[PBEsol] Zn5Pb3Si4 (space group P-43m): theoretical energy band gap = 0.00 eV
[r2SCAN50] Ba2SiSe5 (space group Cm): theoretical energy band gap = 4.08 eV
[HSE06] LuPb2 (space group I4/mmm): theoretical energy band gap = 0.00 eV
[HSE06] O₄ScTa (space group P2₁): theoretical energy band gap = 4.67 eV
[r2SCAN] Hf₄InSn (space group P4/mcc), (101) face, 4.3 Å film: theoretical energy band gap = 0.00 eV
[SCAN+rVV10] In₄P₄SZn (space group R3m), (112̄0) face, 4.1 Å film: theoretical energy band gap = 1.99 eV
[HSE06] As₂In₃P (space group Imm2), (100) face, 6.4 Å film: theoretical energy band gap = 1.12 eV [experiment: bulk As2In3P (alloy, F-43m): band gap 0.7 eV (0 K, transmission edge and photoluminescence)]
[PBEsol] SrZn₂ (space group P6/mmm), (101̄1) face, 14.2 Å film: theoretical energy band gap = 0.00 eV
[vdW-DF3-opt1] Mg₂Rh (space group Cmcm), (110) face, 12.4 Å film: theoretical energy band gap = 0.00 eV
[r2SCAN] GeIn₄SnTe₈ (space group C2/m) (remark: doubtful: the cells may differ in a second way, such as a distortion that only some of them made, so their differences needn't come from the stated change): theoretical energy band gap = 0.00 eV
[PBEsol] AlGeP (space group P3m1), (112̄0) face, 9.8 Å film: theoretical energy band gap = 0.32 eV
[PBEsol+SOC] Cl₆MnSnTl₂ (space group R3̄), (112̄0) face, 3.7 Å film (remark: not the ground state): theoretical energy band gap = 1.04 eV
[HSE06] CsIO₆Pd (space group P312), (112̄0) face, 10.3 Å film: theoretical energy band gap = 2.13 eV
[HSEsol] Mg2Zn3SSe4 (space group Cm), (010) surface, 4.0 Å film: theoretical energy band gap = 3.75 eV
[r2SCAN+SOC] Zr3Ti2Ag (space group P4/mmm), (110) surface, 10.8 Å film: theoretical energy band gap = 0.00 eV
[HSE06] cabriite (CuPd₂Sn): theoretical energy band gap = 0.00 eV